Crystal, Space group, Case, Functional, Remark, Result, lab value
ferroelectric lithium niobate, "R3c, #161", -1.5% biaxial strain in the (0001) plane, HSE06@PBE, -, computed band-gap energy 5.48 eV, "unstrained LiNbO3 (R3c): optical gap = 3.81 eV (powder, direct allowed Tauc fit, UV-Visible Tauc plot)"
palladium ditelluride, -, "free-standing 2D crystal, +2% biaxial strain in its plane", MACE-MPA-0 (machine-learned potential), -, lowest Γ-point phonon frequency excluding acoustic modes (imaginary reported as negative) 45.52 1/cm, -
Sb, Pm-3m, -, DFT (PBEsol), -, cell parameter a 3.063 angstrom; ρ_calc 7.033 g/cm^3; average nearest-neighbor distance 3.063 angstrom, "a = 3.16 Å (diffraction); Sb (A7, R-3m): density = 6.62 g/cm³"
MoSn2S6, "C2/m, #12", -2% uniaxial strain along [100], rev-vdW-DF2, -, cell parameter a 19.11 angstrom; lattice constant b 3.533 angstrom; c lattice constant 5.684 angstrom; ρ_calc 4.552 g/cm^3; average nearest-neighbor distance 2.485 angstrom; minimum distance from Sn to its nearest neighbors 2.559 angstrom, -
barium nickel tantalate, "P-3m1, #164", -, r2SCAN meta-GGA, -, net spin moment 0.13 μ_B/atom, -
FePtNi6, "P4/mmm, #123", +3.38% shear strain between [100] and [001], DFT (PBE), -, net spin moment 0.88 μ_B/atom, -
MgSnO2, P4/nmm, -, DFT (PBE), -, formation energy per atom -1.81 eV atom⁻¹, -
Ba2BiTaO6, R-3, +2% uniaxial strain along [1-100], vdW-DF2, "doubtful: the cells may differ in a second way, such as a distortion that only some of them made, so their differences needn't come from the stated change", computed band-gap energy 2.52 eV, "Ba2BiTaO6 (R-3): band gap = 3.2 eV (film, 40 nm, optical absorption)"
Sr2ScTaO6, P4/mmm, -, PW91, -, computed minimum direct band gap 1.444 eV, -
Co2NiCu3, "P-3m1, #164", on the lattice of Pt2NiCu3, DFT (PBE), -, net spin moment 0.69 μ_B/atom, -
NaCaAsO4, "Pnma, #62", on the lattice of NaMnAsO4, r2SCAN meta-GGA, -, computed minimum direct band gap 4.559 eV, -
Cu4O3, I41/amd, -3% biaxial strain in the (001) plane, PET-OMat-S (machine-learned potential), -, V/N 11.9 Å³/atom, unstrained Cu4O3 (I41/amd): volume = 12.09 Å³/atom (diffraction)
tungsten diarsenide, "I4/mmm, #139", -, PET-OMAD-S (machine-learned potential), -, C11 120.5 GPa; C12 50.91 GPa; C13 13.34 GPa; C33 41.16 GPa; C44 -2.18 GPa, -
gallium vanadate, "Cmmm, #65", -, PW91, -, computed minimum direct band gap 0.334 eV, -
YAl2, Fd-3m, "+1% biaxial strain in the (001) plane, other dimensions held", PET-MAD-S 1.6 (machine-learned potential), -, lowest Γ-point phonon frequency excluding acoustic modes (imaginary reported as negative) 139.8 1/cm, -
PbTiO2Se, Pmm2, -, HSEsol, -, computed band-gap energy 0.26 eV, -